Crystal & Space group & Case & observed & Method & Remark & Result \\
\hline
Ta2W2O11 & #166 & vanadium-for-tantalum substitution, sublattice concentration 1/4 & - & rVV10 & - & calculated widest gap near the Fermi level 1.365 eV; calculated gap between filled and empty levels 1.365 eV \\
gamma-Sr2GeSe4 & - & - & band gap = 2.0 eV (optical) & PBEsol+D3 & - & calculated widest gap near the Fermi level 1.994 eV; calculated gap between filled and empty levels 1.994 eV \\
Ga3Al2As4Sb & Cm & neutral Al vacancy (site 1 of 2), 30-atom cell & - & HSE06 & doubtful: the moment doesn't fit the electron count, so bands are partly filled on this k-mesh & calculated widest gap near the Fermi level 1.022 eV; calculated gap between filled and empty levels 0.000 eV; net spin moment of the cell 1.25 μB; largest spin moment on one atom 0.294 μB \\
alpha-aluminium trifluoride & #167 & - & band gap = 11.0 eV (approximate value) & LDA & - & calculated widest gap near the Fermi level 7.614 eV; calculated gap between filled and empty levels 7.614 eV \\
ordered Rb1.5K0.5AuSb & #6 & - & - & HSE06 & - & calculated widest gap near the Fermi level 1.562 eV; calculated gap between filled and empty levels 1.562 eV \\
ordered Mg0.25Cd0.25Zn0.5Te & #38 & mercury-for-zinc substitution (Hg_Zn), sublattice concentration 1/8 & - & r2SCAN & - & calculated widest gap near the Fermi level 1.488 eV; calculated gap between filled and empty levels 1.488 eV \\
Mn2RuC6N6 & P-31m & neutral H interstitial, 30-atom cell & - & HSE06 & - & calculated widest gap near the Fermi level 2.431 eV; calculated gap between filled and empty levels 2.431 eV; net spin moment of the cell 1 μB; largest spin moment on one atom 4.492 μB \\
AuGa5Te8 & #5 & neutral gallium vacancy (V_Ga) (site 4 of 4), supercell of 56 atoms & - & HSE06 & - & calculated widest gap near the Fermi level 0.439 eV; calculated gap between filled and empty levels 0.000 eV \\
cristobalite silicon(IV) oxide & #92 & neutral silicon self-interstitial (Si_i), supercell of 24 atoms & undoped SiO2 (hexagonal, P3121): band gap = 8.9 eV (direct) & GW (G₀W₀@r²SCAN) & doubtful & calculated widest gap near the Fermi level 4.036 eV \\
4H-germanium & - & - & - & CAM-B3LYP & - & calculated widest gap near the Fermi level 3.041 eV; calculated gap between filled and empty levels 3.041 eV \\
Cu2CdSnTe4 & I-42m & Pd substituting for Cd, 1 in 4 & - & HSE06 & - & calculated widest gap near the Fermi level 0.345 eV; calculated gap between filled and empty levels 0.000 eV \\
Ba3SrTa2O9 & P63/m & neutral Ta vacancy, 30-atom cell & - & HSEsol & doubtful: the cell, or its vacuum, may be too small for this result & calculated widest gap near the Fermi level 2.599 eV; calculated gap between filled and empty levels 1.059 eV; net spin moment of the cell 1 μB; largest spin moment on one atom 0.295 μB \\
ordered CdS0.625Te0.375 & #8 & - & - & HSE06 & - & calculated widest gap near the Fermi level 0.803 eV; calculated gap between filled and empty levels 0.803 eV \\
CsB3H8 (cesium octahydridotriborate) & #63 & neutral cesium vacancy (V_Cs), supercell of 72 atoms & - & PBEsol & - & calculated widest gap near the Fermi level 5.650 eV; calculated gap between filled and empty levels 0.025 eV \\
In3BN4 & #186 & phosphorus-for-nitrogen substitution (P_N) (site 1 of 2), sublattice concentration 1/16 & - & HISS & - & calculated widest gap near the Fermi level 1.237 eV; calculated gap between filled and empty levels 1.237 eV \\
NiO (nickelous oxide) & #166 & - & band gap = 4.0 eV (powder, O K-edge x-ray emission and absorption), ordered moment = 2 μB (rhombohedral, for Ni, neutron diffraction) & DD-r²SCANH & - & calculated widest gap near the Fermi level 3.110 eV; calculated gap between filled and empty levels 3.110 eV; largest spin moment on one atom 1.622 μB \\
KInW2O8 (potassium indium double tungstate) & #164 & - & - & HSE06 & - & calculated widest gap near the Fermi level 6.282 eV; calculated gap between filled and empty levels 6.282 eV \\
Li2SrAsH & #63 & neutral lithium self-interstitial (Li_i), supercell of 40 atoms & - & LDA & - & calculated widest gap near the Fermi level 1.109 eV; calculated gap between filled and empty levels 0.000 eV \\
CdZn3Te4 & P1 & neutral Zn vacancy (site 1 of 3), 32-atom cell & - & HSE06 & - & calculated widest gap near the Fermi level 1.985 eV; calculated gap between filled and empty levels 0.000 eV \\
Al2GeS & #122 & - & - & vdW-DF3-opt1 & - & calculated widest gap near the Fermi level 1.222 eV; calculated gap between filled and empty levels 1.222 eV \\
HfVSi2O7 & #5 & neutral oxygen vacancy (Vac_O) (site 2 of 4), supercell of 33 atoms & - & B1WC & - & calculated widest gap near the Fermi level 2.750 eV; calculated gap between filled and empty levels 2.750 eV; net spin moment of the cell 9 μB; largest spin moment on one atom 2.651 μB \\
In3GaP4 & P-4m2 & B substituting for Ga, 1 in 4 & In0.75Ga0.25P (P63mc): band gap = 1.6 eV (nanostructure, 10 K, photoluminescence assigned to band-to-band emission) & HSE06 & - & calculated widest gap near the Fermi level 1.432 eV; calculated gap between filled and empty levels 1.432 eV \\
AgCu2PS4 & #31 & antimony-for-phosphorus substitution (Sb_P), sublattice concentration 1/4 & - & HSE06 & - & calculated widest gap near the Fermi level 1.895 eV; calculated gap between filled and empty levels 1.895 eV \\
Zn2TiO4 (dizinc titanate) & #95 & silicon-for-zinc substitution (Si_Zn) (6-fold site), sublattice concentration 1/8 & undoped Zn2TiO4 (cubic inverse spinel, Fd-3m): optical gap = 3.44 eV (direct Tauc plot, phase assigned within multiphase powder, diffuse reflectance Tauc plot) & DD-RSH-CAM & doubtful: a hybrid seldom loses a moment, so this one has probably kept a false state from its start & calculated widest gap near the Fermi level 3.000 eV; calculated gap between filled and empty levels 3.000 eV; net spin moment of the cell 0.000 μB; largest spin moment on one atom 0.754 μB \\
ordered In0.5Ga0.5Se0.5Te0.5 & #156 & neutral selenium vacancy (V_Se) (site 2 of 3), supercell of 36 atoms & - & HSE06+D3(BJ) & - & calculated widest gap near the Fermi level 0.907 eV; calculated gap between filled and empty levels 0.907 eV \\
antifluorite magnesium methanide & - & tellurium-for-magnesium substitution (Te_Mg), sublattice concentration 1/32 & - & GW (G₀W₀@HSE06) & - & calculated widest gap near the Fermi level 0.929 eV; calculated gap between filled and empty levels 0.929 eV \\
In6Ga2PtO8 & Fm-3m & Cd substituting for In, 1 in 12 & - & HSE06 & - & calculated widest gap near the Fermi level 0.480 eV; net spin moment of the cell 1 μB; largest spin moment on one atom 0.069 μB \\
ordered In0.5Ga0.5BN2 & #121 & neutral antisite gallium on the boron sublattice (Ga_B), supercell of 72 atoms & - & MS2 & - & calculated widest gap near the Fermi level 2.139 eV; calculated gap between filled and empty levels 2.139 eV \\
W2VReS8 & #44 & - & - & HISS & - & calculated widest gap near the Fermi level 1.022 eV; calculated gap between filled and empty levels 1.022 eV \\
Cu2BiInSe4 & I-42m & neutral Cu-on-In antisite, 32-atom cell & - & HSE06 & doubtful: the run may have ended in a false, metastable or unconverged electronic or spin state & calculated widest gap near the Fermi level 1.006 eV; calculated gap between filled and empty levels 0.000 eV \\
RbZn2BO3Cl2 & #155 & cadmium-for-zinc substitution (Cd_Zn), 25% Cd doping & undoped RbZn2BO3Cl2 (R32): optical gap = 6.26 eV (UV absorption) & r²SCANh & - & calculated widest gap near the Fermi level 4.452 eV; calculated gap between filled and empty levels 4.452 eV \\
BaSrZnWO6 & #216 & neutral antisite zinc on the strontium sublattice (Zn_Sr), supercell of 40 atoms & undoped BaSrZnWO6 (Fm-3m): band gap = 3.5 eV (powder, 295 K, diffuse reflectance) & LDA & doubtful: the cell's symmetry or starting geometry may have kept it from a lower structure & calculated widest gap near the Fermi level 1.681 eV; calculated gap between filled and empty levels 0.985 eV \\